Sc3Mn4Al4 (Immm) / r2SCAN meta-GGA / maximum atomic magnetic moment μ_max 3.59 μ_B / magnetic polarization J 0.00 T / Fermi-level spin polarization magnitude 0.00 % / min(E_non-FM) − EFM -82 meV per magnetic atom
Hf4NbC5 (R-3m), Cl as a dilute alloying solute / r2SCAN meta-GGA / enthalpy of solution of Cl substituting for C 0.39 eV / solution energy of Cl on the C site at saturation 2.54 eV / volume change per Cl atom substituting for C 11.9 Å³
Sc31ZrAg32 (Im-3m) / r2SCAN meta-GGA / bulk modulus K 89 GPa
Bi2Cu5B4O14 (P-1) / r2SCAN meta-GGA / ΔEf -1.60 eV atom⁻¹
ZnSc2S4 thiospinel / an optimally tuned hybrid with spin-orbit coupling / calculated energy gap 1.97 eV; vs lab value: band gap = 2.07 eV (powder, diffuse reflectance)
Sc5Si3 (P63/mcm) / r²SCAN+rVV10 / cell volume per atom 19.5 Å³ per atom
BaSrLuBiO6 (P21) / HSE06 hybrid DFT / calculated energy gap 3.44 eV
yttrium cyanamide (Y2(CN2)3) (C2/m) / the study of doping limits (r²SCAN, against HSE06's band edges) / n-type dopability limit below the conduction-band minimum (CBM) -0.23 eV / p-type doping limit above the VBM 1.18 eV / max(n-type doping limit below CBM, p-type doping limit above VBM) 1.18 eV
PdCd3 (I4/mmm) / r2SCAN meta-GGA / volumetric mass density 9.93 g/cm3 / decomposition energy ΔEd (compound minus competing phases) 22 meV/atom / E_coh 2.08 eV atom⁻¹ / DOS at the Fermi level 0.27 per eV per atom
Cu2InAlSe4 (101) surface (I-4) / r²SCAN+rVV10 / electron affinity at the semilocal level 4.53 eV / IE (semilocal DFT) 5.24 eV
Zr2TaSi2 (211) surface (P4/mbm) / r2SCAN meta-GGA / work function 3.96 eV
lanthanum gallium garnet (La3Ga5O12) (Ia-3d) / HSE06 hybrid DFT / cell volume per atom 12.7 Å³ per atom
Ba2Ni2Rh (R-3m) / r2SCAN meta-GGA / volumetric mass density 5.59 g/cm3 / E_coh 3.89 eV atom⁻¹
chalcopyrite AGS (I-42d) / HSE06 hybrid DFT / ΔEf -0.64 eV atom⁻¹; vs lab value: formation enthalpy = -302.8 kJ/mol (298 K, EMF)
LiZn12 (I4/mmm), (101) surface / RPBE (remark: on the LiZn4 side of (101), O next to Li and Zn, H to Zn) / RPBE energy barrier for dissociative chemisorption of H2O(g) 0.27 eV / dissociation barrier of adsorbed H2O (RPBE) 0.81 eV / RPBE transition-state energy for H2O dissociation 0.267 eV / final-state energy EFS for H2O dissociation (adjacent fragments, RPBE) -0.74 eV
dicalcium stannate (Ca2SnO4) (Pbam), (111) surface plane / the study of adsorption in HSE06+D4 (starting from r²SCAN's structures) / hydrogen adsorption energy E_ads at the HSE06-D4 level -0.127 eV
NiZnAl4 (I41/amd), (112) surface / RPBE / E_ads(H) from RPBE -0.23 eV / E_ads(N) from RPBE -0.33 eV / DFT-RPBE ΔΔE_ads(H − N) 0.10 eV
Ba2MgAs2 (Ibam) / HSE06 hybrid DFT / calculated direct band gap 1.27 eV / bandgap calculated with spin–orbit coupling (SOC) 1.27 eV
ZnPbBiSb (R3m) / r²SCAN+rVV10 / volumetric mass density 7.42 g/cm3 / decomposition energy ΔEd (compound minus competing phases) 129 meV/atom / E_coh 2.43 eV atom⁻¹ / DOS at the Fermi level 0.19 per eV per atom
Mg2PN3 (Cmc21) / r2SCAN meta-GGA / volumetric mass density 3.12 g/cm3 / E_coh 4.65 eV atom⁻¹
Ti4MoIr3 (100) surface (I4/mmm) / r2SCAN meta-GGA / surface energy 2.38 J/m²
Fe7Ir (P-6m2) / r2SCAN meta-GGA / maximum atomic magnetic moment μ_max 2.95 μ_B / magnetic polarization J 2.37 T / Fermi-level spin polarization magnitude 62 %
PbMg7Hg4Zn4S16 (I-4), spin-paired calculation / r²SCANh / ΔEf -1.05 eV atom⁻¹
Cd2OS (I-42d) / derived from HSE06, and from the study of doping limits (r²SCAN, against HSE06's band edges) / energy span from the hole-doping limit to the electron-doping limit 2.62 eV
HgZnO2 (R-3m), spin-paired calculation / r²SCANh / ΔEf -0.95 eV atom⁻¹
CuZnAuSiSe2S2 (P21) / r2SCAN meta-GGA / volumetric mass density 5.63 g/cm3 / decomposition energy ΔEd (compound minus competing phases) 95 meV/atom / E_coh 3.51 eV atom⁻¹
BaTe2F10 (C2/c) / r²SCAN+rVV10 / bulk modulus K 35 GPa
Ti6C5 (C2/m) / r²SCAN+rVV10 / shear modulus μ 175 GPa / Young's modulus E 415 GPa
Ti5Si4 (301) surface (Pnma) / DFT (PBEsol) / surface energy 2.31 J/m²
Ti6Rh7Al16 (Fm-3m) / r2SCAN meta-GGA / volumetric mass density 5.47 g/cm3 / decomposition energy ΔEd (compound minus competing phases) 19 meV/atom / E_coh 5.07 eV atom⁻¹ / DOS at the Fermi level 0.54 per eV per atom
UFe2Si2 (I4/mmm) / r2SCAN meta-GGA / shear modulus μ 37 GPa / Young's modulus E 100 GPa
Ba2P2O7 (Pnma), (101) surface / r²SCAN+rVV10 / surface energy 0.86 J/m²